DFT results

crystal, space group, system, method, remark, result, measured
V-Rh compound VRh, No. 65, -, PBEsol+SOC, -, density of states within about 0.2 eV of the Fermi level 0.806 states/eV per atom; mean Fermi velocity 2.606 10⁵ m/s, -
Sr2Pt3AuSn4, P-4m2, -, PBEsol, doubtful, density of states within about 0.2 eV of the Fermi level 0.406 states/eV per atom, -
Ru-Cu-Co-Al compound RuCuCo2Al4, No. 139, -, PET-OMat-S (machine-learned potential), -, elastic constant C44 122.1 GPa; Poisson's ratio (Hill average) 0.273; longitudinal speed of sound in a polycrystal 6.601 km/s; transverse speed of sound in a polycrystal 3.689 km/s; elastic Debye temperature 526.9 K, -
C8H7BrO2, No. 2, 8 GPa, rVV10, without LO-TO splitting, highest zone-center phonon frequency 3198 cm⁻¹, -
C2N2Se2, P212121, -, rev-vdW-DF2, -, lattice constant a 4.857 Å; lattice constant b 6.431 Å; lattice constant c 15.56 Å; density 2.869 g/cm³; mean distance to the nearest neighbour 1.399 Å, "a = 5.045, b = 6.46, c = 15.589 Å (125 K, diffraction, on the paper's own axes)"
Nb3TeS5, P31m, on the lattice of Zr3TeS5, rev-vdW-DF2, -, density of states within about 0.2 eV of the Fermi level 0.844 states/eV per atom, -
RuNiAl2, P4/mmm, +2% biaxial strain in the (100) plane, r2SCAN, -, volume 13 Å³ per atom, -
NdSb2O4Cl, No. 123, -, PBEsol, -, density 6.453 g/cm³; mean distance to the nearest neighbour 2.331 Å; lattice constant a 3.803 Å; lattice constant c 8.668 Å; mean distance from the Sb site to its 4 nearest neighbours 2.166 Å, -
ordered MgSnP0.5As1.5, No. 38, -, r2SCAN, -, volume 27 Å³ per atom, -
C12H6N2O2S, No. 14, 4 GPa, HSE06+D3, -, lattice constant a 4.157 Å; lattice constant b 20.16 Å; lattice constant c 10.60 Å; density 1.901 g/cm³; mean distance to the nearest neighbour 1.213 Å; shortest distance from H to its first shell of neighbours 1.077 Å, "C12H6N2O2S (P21/c): a = 4.43 Å (single crystal, 120 K, single-crystal X-ray diffraction, on the paper's own axes)"
RuCo2Si4 (ruthenium cobalt silicide), No. 166, -, GFN1-xTB (tight binding), -, lowest optical phonon at the zone centre (negative if imaginary) 131.3 cm⁻¹, -
MoPtB2 (molybdenum platinum boride), No. 62, -, r2SCAN, -, formation energy -0.3 eV per atom, -
W-Co-Ni compound WCo2Ni, No. 123, uniaxial strain ε = +1.2% along [001], r2SCAN, "doubtful: the average over energy may be far from the value at the Fermi level itself, and can even change the other way", density of states within about 0.2 eV of the Fermi level 0.500 states/eV per atom, -
HfTa2TiO8, P2/m, -, PBEsol+DMFT, -, largest lasting moment of a d shell in the paramagnet 0.868 μB; largest instantaneous moment of a d shell 1.333 μB; mass enhancement of the quasiparticles 2.224, -
Ni-Co-Cu-Al compound NiCo2CuAl4, No. 166, -, MACE-MPA-0 (machine-learned potential), -, shear modulus (Hill average) 70.08 GPa; Young's modulus (Hill average) 185.1 GPa; elastic constant C11 294.7 GPa; elastic constant C12 123.2 GPa; elastic constant C13 97.93 GPa; elastic constant C33 320.9 GPa, -
BaSeP2O8, No. 12, under biaxial strain of -3% in the (001) plane, MACE-MPA-0 (machine-learned potential), -, "energy relative to the unstrained cell 11.54 meV/atom; mean in-plane stress, positive in tension -4.301 GPa", -
iron(II) sulfide (FeS), No. 187, same cell size and shape as TiS, HSE06, -, calculated band gap 0.0 eV, FeS (P-62c): band gap = 0.1 eV (p-type)
carbon dioxide (CO2), No. 62, -, mBJ, -, calculated smallest direct gap 9.735 eV, -
nickel dioxide (NiO2), No. 225, -, LDA, -, density of states within about 0.2 eV of the Fermi level 0.762 states/eV per atom; mean Fermi velocity 2.654 10⁵ m/s, -
Rh-Pt-Cu-Ni compound RhPt2Cu4Ni, No. 139, -1.5% biaxial (001) strain at constant perpendicular cell length, MN15-L, -, density of states within about 0.2 eV of the Fermi level 1.161 states/eV per atom, -
TlSbF6, R-3m, started as C2/m, PET-MAD-S 1.6 (machine-learned potential), -, elastic constant C44 5.21 GPa; energy relative to the R-3m structure 0.01 meV/atom; Poisson's ratio (Hill average) 0.301; longitudinal speed of sound in a polycrystal 2.424 km/s; transverse speed of sound in a polycrystal 1.293 km/s; elastic Debye temperature 167.7 K, -
Ta-Fe compound TaFe3, No. 225, -, r2SCAN, -, net magnetic moment 1.4 μB per atom, -
GdPd2Si2, I4/mmm, -, r2SCAN, -, net magnetic moment 1.4 μB per atom, -
aluminum arsenate (AlAsO4), No. 20, -, SevenNet-l3i5+D3(BJ) (machine-learned potential), -, shear modulus (Hill average) 22.27 GPa; Young's modulus (Hill average) 45.88 GPa; Poisson's ratio (Hill average) 0.030; longitudinal speed of sound in a polycrystal 3.832 km/s; transverse speed of sound in a polycrystal 2.667 km/s; elastic Debye temperature 352.5 K, -
Al3N2As, No. 119, under biaxial strain of +0.75% in the (001) plane, LDA, -, density of states within about 0.2 eV of the Fermi level 0.063 states/eV per atom, -
A15 V3Ge, -, uniaxial strain ε = +0.5% along [110], BLYP, -, density of states within about 0.2 eV of the Fermi level 1.599 states/eV per atom, -
Ti3Nb2C4 (titanium niobium carbide), No. 12, -, vdW-DF-cx, doubtful: it includes the strain energy of another functional's geometry, formation energy -0.8 eV per atom, -
Ti-W-Ni-Al compound TiWNiAl5, No. 3, uniaxial strain ε = +1.5% along [010], PET-OMat-S (machine-learned potential), -, volume 15 Å³ per atom, -
Ga4NP2As, No. 8, uniaxial strain ε = -3% along [001], GFN1-xTB (tight binding), -, volume 20 Å³ per atom, -
IrGe (iridium germanide), No. 194, -, r2SCAN, -, bulk modulus 206 GPa, -
WPd6Ga, P4/mmm, -, HSE06, doubtful: it includes the strain energy of another functional's geometry, formation energy -0.3 eV per atom, -
FeSnPb, Ima2, spins alternating (001) planes, BLYP, -, density of states within about 0.4 eV of the Fermi level 0.673 states/eV per atom; largest spin moment on one atom 2.172 μB, -